Formula, Space group, Case, Method, Result, experiment
NiAs-type MoN, -, under biaxial strain of +1% in the (0001) plane, PET-OMAD-S (machine-learned potential), volume 9.9 Å^3/atom, unstrained MoN (P63mc): volume 10.01 Å³/atom (diffraction)
GaIn2N3, P3m1, -, PET-OMAD-S (machine-learned potential), E_form -0.15 eV atom⁻¹, -
In₂Ga₂Se₃Te, #156, -, r²SCAN+rVV10, calculated electronic band gap 0.59 eV, -
LiAsO₂, #156, -, SevenNet-0+D3(BJ) (machine-learned potential), volume 12.7 Å^3/atom, -